Calculated properties

| compound | space group | case | theory | remark | result | experimental value |
|---|---|---|---|---|---|---|
| Mg2MnZnO4 (magnesium manganese zinc oxide) | P4mm, No. 99 | - | GGA-PBEsol | not the ground state | formation energy per atom -2.0 eV per atom | - |
| Co2Pd | I4/mcm | - | GGA-PBEsol | - | D(E) averaged from about 0.2 eV below to about 0.2 eV above EF 1.225 states/eV per atom; spin polarisation near the Fermi level -77.04 %; maximum atom-resolved spin moment 1.861 μ_B | - |
| Y2Sc3N5 (yttrium scandium nitride) | R-3m, No. 166 | - | GGA-PBEsol | - | volume 12 Å^3/atom | - |
| gamma-cesium tin bromide | - | - | r²SCAN | - | hole effective mass (harmonic mean over directions) 1.293 m_0 | - |
| iron(II) selenide (FeSe) | - | ultrathin sheet | GGA-PBE | doubtful | WF 4.4 eV | - |
| YSc2In3N6 (yttrium scandium indium nitride) | I4mm, No. 107 | - | PET-OMAD-S (machine-learned potential) | - | volume 12 Å^3/atom | - |
| NbZr3O8 (niobium zirconium oxide) | P-4m2, No. 115 | - | MACE-MPA-0 (machine-learned potential) | - | lowest optical-branch frequency at the BZ center (negative for an imaginary mode) -65.91 cm⁻¹ | - |
| Cu2InAlTe4 | I-4 | +1.2% uniaxial strain along [110] | PET-OMAD-S (machine-learned potential) | - | strain energy 0.693 meV per atom; tension-positive uniaxial stress 0.676 GPa | - |
| ordered Sn0.25Si0.75O2 | Immm, No. 71 | (001)-plane biaxial strain: -2% | GGA-PBE | - | longest O–X distance (X = first-shell neighbor) 2.017 Å; lattice strain perpendicular to the (001) planes 0.611 % | - |
| ZrWS4 | P2/m | at 1 GPa | GFN1-xTB (tight binding) | doubtful: it relaxed to a cell whose proportions differ from the given one's by over 8% | D(E) averaged from about 0.2 eV below to about 0.2 eV above EF 0.887 states/eV per atom | - |
| MgCu2-type BaPd2 | - | - | GGA-PBEsol | - | aggregate compressional wave velocity VP 3.746 km s⁻¹; polycrystalline transverse sound velocity 1.832 km s⁻¹; Debye temperature derived from elastic moduli 223.7 K | - |
| ordered LiCuP0.25As0.75 | Amm2, No. 38 | - | MACE-MPA-0 (machine-learned potential) | - | volume 15 Å^3/atom | - |
| ordered ZnS0.5Se0.5 | R3m, No. 160 | - | DFT-LDA | - | volume 21 Å^3/atom | - |
| intermetallic CoCuIn2 | P-6m2, No. 187 | - | SCAN | - | magnetization M 0.3 μB/atom | - |
| MgCo5O6 | Cm | - | GGA-PBE | - | maximum atom-resolved spin moment 2.535 μ_B | - |
| BaAgAs | P63/mmc | -1.5% uniaxial strain along [0001] | GGA-PBE | - | length of lattice vector a 4.673 Å; c 8.958 Å; ρ_calc 6.277 g/cm³; nearest-neighbor distance averaged over all atoms 2.967 Å; shortest As nearest-neighbour distance 2.698 Å; longest As–X distance (X = first-shell neighbor) 2.698 Å | unstrained BaAgAs (P63/mmc): a = 4.607, c = 8.915 Å (powder XRD) |
| cubic SrTiO3 | Pm-3m | -4.5% biaxial strain in the (111) plane, other dimensions held | GLLB-SC | - | conduction-band effective mass 0.66 m_0 | SrTiO3 (Pm-3m): electron mass 1.5 mₑ (a cyclotron mass, at a low temperature, by quantum oscillations, on electron-doped single crystals) |
| intermetallic AgCu5Sn2 | Pm, No. 6 | (100)-plane biaxial strain: +3% | r²SCAN+rVV10 | - | D(E) averaged from about 0.4 eV below to about 0.4 eV above EF 0.250 states/eV per atom | - |
| ordered Ge0.625Si0.375 | Cm, No. 8 | (001)-plane biaxial strain: +2% | GFN1-xTB (tight binding) | - | volume 24 Å^3/atom | - |
| Ga5AlAs6 (gallium aluminum arsenide) | Cm, No. 8 | - | HSE06@PBE | - | computed bandgap energy 1.3 eV | - |
| trigonal cesium antimony chloride | P321, No. 150 | 2 GPa | rev-vdW-DF2 | - | computed bandgap energy 2.1 eV | Cs3Sb2Cl9 (P321) at ambient pressure: optical gap 2.86 eV (single crystal, 295 K, UV-vis absorption edge) |
| intermetallic ReNiPt4Ga2 | R-3m, No. 166 | - | PET-OMat-S (machine-learned potential) | without LO-TO splitting | highest phonon wavenumber at q = 0 (without LO–TO splitting) 225 cm⁻¹ | - |
| GaAl4Sb5 | Cm | +1.2% biaxial strain in the (100) plane | GGA-PBE | - | longest Sb–X distance (X = first-shell neighbor) 2.722 Å; lattice strain perpendicular to the (100) planes -0.737 % | - |
| intermetallic SrAg5 | P6/mmm, No. 191 | - | AM05 | - | volume 21 Å^3/atom | volume 21.47 Å³/atom (diffraction) |
| Zr2GeSiO8 | Cmm2 | - | B3LYP | - | computed bandgap energy 4.6 eV | - |
| LiCaSnNbO6 | F-43m, No. 216 | - | GGA-PBEsol | without LO-TO splitting | highest phonon wavenumber at q = 0 (without LO–TO splitting) 908 cm⁻¹ | - |
| MgZnHf2O6 | R3 | on the lattice of MgZnGe2O6 | SevenNet-l3i5 (machine-learned potential) | - | C44 59.95 GPa; νH 0.408; aggregate compressional wave velocity VP 6.103 km s⁻¹; polycrystalline transverse sound velocity 2.408 km s⁻¹; Debye temperature derived from elastic moduli 374.2 K | - |
| scandium chloride (ScCl3) | R-3, No. 148 | (0001)-plane biaxial strain: +3% | PBE+D3(BJ) | - | length of lattice vector a 6.542 Å; c 17.55 Å; ρ_calc 2.318 g/cm³; nearest-neighbor distance averaged over all atoms 2.506 Å; shortest Sc nearest-neighbour distance 2.506 Å; longest Sc–X distance (X = first-shell neighbor) 2.508 Å | unstrained ScCl3 (D0_5 type, R-3): density 2.39 g/cm³; unstrained ScCl3 (hexagonal, R-3): a = 6.38, c = 17.79 Å |
| intermetallic RuIr | P-6m2, No. 187 | ε_biax = -3% in the (0001) plane, all other strains zero | PET-OMat-S (machine-learned potential) | - | strain energy 65.30 meV per atom; average in-plane normal stress (+ tensile, − compressive) -27.13 GPa | - |
| LaYAl2O6 (lanthanum yttrium aluminum oxide) | P-3m1, No. 164 | - | revTPSS | - | conduction-band effective mass 0.38 m_0 | - |
| LaAgTi2O6 (lanthanum silver titanium oxide) | P4/mmm, No. 123 | ε_biax = +3.6% in the (001) plane, all other strains zero | GGA-PBE | - | nearest-neighbor distance averaged over all atoms 2.148 Å; shortest Ag nearest-neighbour distance 2.851 Å; longest Ag–X distance (X = first-shell neighbor) 2.950 Å | - |
| LaAlH6 (lanthanum aluminum hydride) | R-3m, No. 166 | ε_biax = +1% in the (0001) plane, all other strains zero | rSCAN | - | strain energy 0.273 meV per atom; average in-plane normal stress (+ tensile, − compressive) 1.590 GPa | - |